Calculated properties

r²SCAN run on Al1 Fe6 Ti5 [Immm, #71] finished: mean net atomic charge of Ti from Bader analysis = 1.30 e, mean net atomic charge of Fe from Bader analysis = -1.36 e, mean net atomic charge of Al from Bader analysis = 1.67 e
r2SCAN shifted to the HSE06 gap run on Cd1 O8 S2 Sr1 [P-3, #147] finished: absorption threshold for vertical transitions at α = 1 μm⁻¹ = 7.14 eV, calculated onset energy in excess of the band gap E_g = 0.78 eV, absorption threshold for vertical transitions at α = 10 μm⁻¹ = 7.75 eV, direct optical absorption coefficient α at λ = 589 nm = 0.00 per μm, maximum theoretical PV efficiency for a 0.5-micrometer-thick absorber (direct absorption only) = 0.0 %
r²SCAN run on Au1 C2 La1 O6 [C2/c, #15] finished: electron effective mass for density of states calculations = 1.6 m_e, effective density of states for electrons at T = 300 K = 5.1e+19 per cm³, energy difference between the first and second conduction bands = 0.24 eV, hole mass = 10 m_e, hole density-of-states effective mass = 12 m_e, VB effective density of states at 300 K = 1e+21 per cm³
r2SCAN+U run on Ba1 Dy1 Fe4 O7 [P1, #1] (remark: 4f levels left out; 4f moments left out) finished: calculated logarithmic volume derivative of the minimum direct bandgap = 0.43 eV, volume scaling exponent of the magnetic moment = 0.10, bulk modulus = 108 GPa
r²SCAN run on N4 Pa3 Se1 [P4/mmm, #123] finished: N(E_F) including spin-orbit coupling = 0.19 per eV per atom
r²SCAN run on K2NaNbOF5 [I4mm] finished: electron effective mass for density of states calculations = 15 m_e, effective density of states for electrons at T = 300 K = 1.4e+21 per cm³, energy distance to the next-lowest conduction band with the same spin orientation = 0.00 eV, hole density-of-states effective mass = 30 m_e, VB effective density of states at 300 K = 4e+21 per cm³
r²SCAN run on Al8 Ca3 Pd3 [C2/m, #12] finished: shear modulus μ = 47.2 GPa, Young's modulus E = 119 GPa, Poisson ratio (ν) = 0.26, crystallographic density D_x = 4.14 g/cm3, bulk modulus = 83.9 GPa, universal elastic anisotropy (A_U) = 0.49
r²SCAN run on Al2 La1 Sc1 [P4/mmm, #123] finished: imaginary dielectric function ε_2 (interband only) at 0.5 eV = 8.8, imaginary dielectric function ε_2 (interband only) at 0.75 eV = 27, imaginary dielectric function ε_2 (interband only) at 1 eV = 36, imaginary dielectric function ε_2 (interband only) at 1.25 eV = 36, imaginary dielectric function ε_2 (interband only) at 1.5 eV = 37, imaginary dielectric function ε_2 (interband only) at 2 eV = 26
r²SCAN run on Al3 Zr2 [Fdd2, #43] finished: E_form = -0.57 eV atom⁻¹; vs experiment: formation enthalpy -270 kJ/mol (Knudsen effusion)
r2SCAN+rVV10 run on C2H10Cl2N2 [P2_1/c, #14] finished: electron occupation of the 3p subshell per chlorine atom = 5.7, Cl 3p-band center vs. VBM (occupied states) = -0.73 eV
r²SCAN run on Ca3 Li1 N5 Si2 [C2/c, #15] finished: bulk elastic modulus = 115 GPa
r²SCAN run on Ag9 Cu1 [Cmmm, #65] finished: reflectance at 450 nm = 76 %, reflectance at 550 nm = 92 %, reflectance at 633 nm = 97 %, reflectance at 650 nm = 97 %
r²SCAN run on Mg1 O1 Sc2 Ti1 [P4/mmm, #123] finished: real part of the dielectric constant at a wavelength of 633 nm = 0.53, ε″(633 nm) = 15
r²SCAN run on Mn1 Si2 Ti2 [P4/mbm, #127] finished: Ti 3d PDOS at E_F (states/eV/Ti atom) = 0.78, Mn 3d PDOS at E_F (states/eV/Mn atom) = 0.43, Si 3p PDOS at E_F (states/eV/Si atom) = 0.12
r²SCAN run on Eu1 F1 O4 S1 [Pnma, #62] finished: avg. Bader vol. (Eu) = 14.7 Å^3, avg. Bader vol. (S) = 3.5 Å^3, avg. Bader vol. (O) = 15.6 Å^3, avg. Bader vol. (F) = 15.9 Å^3
r²SCAN run on Be1 F4 Rb1 Tl1 [P2_1/m, #11] finished: main component V_zz of the EFG tensor at Be = -0.062 ×10²¹ V/m², asymmetry parameter η of the Be EFG tensor = 0.97, size of the Be NMR quadrupolar coupling C_Q = 0.079 MHz, highest NQR transition frequency for Be = 0.045 MHz